{"formula": "Na5CeS4", "sg": "#71", "xc": "r2SCAN+rVV10", "volume [Å³ per atom]": 24.7}
{"formula": "YbSn3", "sg": "Pm-3m", "xc": "r2SCAN", "volume [Å³ per atom]": 25.7, "measured": "volume 25.68 Å³/atom (diffraction)"}
{"formula": "MgNi6Ga5", "sg": "#65", "xc": "r2SCAN", "volume [Å³ per atom]": 12.2}
{"formula": "Na3Ce2MnSe6", "sg": "#12", "xc": "r2SCAN+rVV10", "volume [Å³ per atom]": 25.2}
{"formula": "SrMgIr", "sg": "#62", "xc": "r2SCAN", "volume [Å³ per atom]": 22.9}
{"formula": "YNi2In", "sg": "#194", "xc": "r2SCAN", "volume [Å³ per atom]": 17.6}
{"formula": "C15H15NO5", "sg": "P-1", "xc": "r2SCAN+rVV10", "volume [Å³ per atom]": 8.9}
{"formula": "AgTeI3", "sg": "#1", "xc": "r2SCAN+rVV10", "volume [Å³ per atom]": 38.5}